When ScAsO$_4$ [I-4, #82] is calculated with DFT (PBEsol), the calculated minimum vertical band gap is 4.650 eV.

When Ruddlesden-Popper TiSr$_2$O$_4$ (at 6 GPa) is calculated with DFT (PBEsol), the V/N is 13 Å³/atom. Measurements on TiSr2O4 (I4/mmm) at ambient pressure find a volume of 13.58 Å³/atom (diffraction).

We ran DFT (PBE) on BaSrHf2O6 [P4/mmm] and found that its ρ is 7.772 g/cm3, its average nearest-neighbour interatomic distance is 2.247 Å, its a is 4.168 Å, its unit-cell edge length c is 8.336 Å and its mean distance between the hafnium site and the 6 closest atoms is 2.084 Å.

When LaScMn2O6 [P-3m1] is calculated with DFT (PBEsol), the formation energy from the elements is -2.6 eV per atom.

We ran r2SCAN meta-GGA on NbTaN$_2$ [P3m1, #156] and found that its formation energy from the elements is -0.9 eV per atom.

We ran DFT-LDA on Mg$_3$Na$_2$Te$_4$ [P-43m, #215] and found that its CBM effective mass is 0.18 mₑ.

We ran DFT (PBEsol) on TiHfSrBaO$_6$ [F-43m, #216] and found that its formation energy from the elements is -3.4 eV per atom.

When CuMgO2 [P-6m2] is calculated with DFT (PBEsol), the density of electronic states g(E) within roughly 0.2 eV on either side of the Fermi level is 0.451 states/eV per atom and the Fermi velocity averaged over the Fermi surface is 2.946 10⁵ m/s.

When Co$_6$Ta$_7$ [R-3m, #166] is calculated with DFT (PBE), the density of electronic states g(E) within roughly 0.4 eV on either side of the Fermi level is 1.068 states/eV per atom.

We ran DFT-LDA on PrRh3C2 [P6/mmm] (remark: doubtful) and found that its density of electronic states g(E) within roughly 0.2 eV on either side of the Fermi level is 1.970 states/eV per atom.

When CuAl [P4/mmm, #123] is calculated with DFT (PBEsol), the density of electronic states g(E) within roughly 0.2 eV on either side of the Fermi level is 0.316 states/eV per atom and the Fermi velocity averaged over the Fermi surface is 9.128 10⁵ m/s.

When WLiO$_3$ [R-3c, #167] is calculated with DFT (PBEsol), the elastic constant C$_{33}$ is 259.6 GPa and the elastic constant C$_{44}$ is 114.6 GPa.

When γ-GaSe is calculated with PET-MAD-S 1.6+D3(BJ) (machine-learned potential), the V/N is 24 Å³/atom. Experimentally, GaSe (P63/mmc) has a volume of 24.13 Å³/atom (diffraction).

We ran DFT (PBE) on AlYN$_2$ [R-3m, #166] and found that its V/N is 12 Å³/atom.

When TiMg$_2$GeO$_6$ [R3, #146] (+0.5% biaxial strain in the (0001) plane) is calculated with rigid-ion Morse (force field), the V/N is 10 Å³/atom.

When TaTiCN [R3m, #160] is calculated with PET-OMat-S (machine-learned potential), the formation energy from the elements is -1.1 eV per atom.

When Al$_2$BiLaO$_6$ [R32, #155] is calculated with DFT (PBEsol), the formation energy from the elements is -2.8 eV per atom.

When SiGeO$_2$S$_2$ [Cmmm, #65] is calculated with DFT (PBE), the density of electronic states g(E) within roughly 0.2 eV on either side of the Fermi level is 0.105 states/eV per atom.

When VLi$_8$O$_6$ [R-3, #148] is calculated with DFT (PBEsol), the V/N is 8 Å³/atom.

When AgYSTe [Pmm2, #25] (on the lattice of ScAgSTe) is calculated with HSE06 hybrid DFT, the calculated E$_g$ is 0.9 eV.

When Mn2SSe [C222] (+3.38% shear strain between [001] and [100]) is calculated with HSE06 hybrid DFT, the maximum local spin moment is 4.396 μB.

We ran DFT (PBE) on rocksalt TiN [Fm-3m, #225] and found that its elastic constant C$_{44}$ is 165.9 GPa, its Poisson's ratio (Voigt–Reuss–Hill average) is 0.222, its longitudinal sound speed in the polycrystalline material is 9.944 km s⁻¹, its aggregate shear-wave velocity V$_S$ is 5.943 km s⁻¹ and its Θ$_D$ (elastic) is 921.6 K. Experimentally, TiN (Fm-3m) has a C44 of 163 GPa (cubic), a Poisson's ratio of 0.22 (ceramic), a longitudinal speed of sound of 9.4 km/s (Brillouin scattering), a transverse speed of sound of 5.72 km/s (Brillouin scattering) and a Debye temperature of 636 K (B1, calorimetric, computed per mole of metal atoms, not per mole of all atoms, low-temperature specific heat).

When CrTi$_2$N$_3$ [P-3m1, #164] (+1.5% uniaxial strain along [0001]) is calculated with DFT (PBE), the net magnetic moment μ is 0.4 μB per atom.

We ran rSCAN on MoVO$_5$ [P4/n, #85] and found that its maximum local spin moment is 0.962 μB. Experimentally, MoVO5 (P4/n) has an ordered moment of 0.41 μB (for V, 2 K, neutron powder diffraction).

When AlAuTe$_2$ [I4/mcm, #140] is calculated with DFT (PBE), the ρ is 7.503 g/cm3, the average nearest-neighbour interatomic distance is 2.795 Å, the a is 8.107 Å, the unit-cell edge length c is 6.455 Å and the mean distance between the aluminum site and the 4 closest atoms is 2.651 Å.

We ran DFT (PBEsol) on TaW2Mo3N6 [P3m1] and found that its V/N is 12 Å³/atom.

We ran r2SCAN meta-GGA on rock-salt NaBr [Fm-3m] and found that its V/N is 26 Å³/atom. Experimentally, it has a volume of 26.65 Å³/atom (305 K, diffraction).

We ran DFT (PBE) on AuCu$_2$Ag [P3m1, #156] and found that its density of electronic states g(E) within roughly 0.2 eV on either side of the Fermi level is 0.297 states/eV per atom and its Fermi velocity averaged over the Fermi surface is 10.79 10⁵ m/s.

We ran PET-OMat-S (machine-learned potential) on Cu$_4$NbTi [Amm2, #38] (+0.5% biaxial strain in the (001) plane) and found that its V/N is 14 Å³/atom.

We ran PET-MAD-S 1.6+D3(BJ) (machine-learned potential) on Bi$_2$TeI [R-3m, #166] (-3.6% biaxial strain in the (0001) plane) and found that its V/N is 37 Å³/atom.

When Zr$_2$PbBaO$_6$ [Pmm2, #25] (+3% uniaxial strain along [001]) is calculated with DFT-LDA, the average transverse strain is -0.820 %.

When a freestanding sheet of In$_2$TeSe (-1% uniaxial strain in its plane, at right angles to a shortest lattice vector) is calculated with SevenNet-l3i5 (machine-learned potential), the lowest zone-center optical phonon frequency (negative if imaginary) is 26.71 cm⁻¹.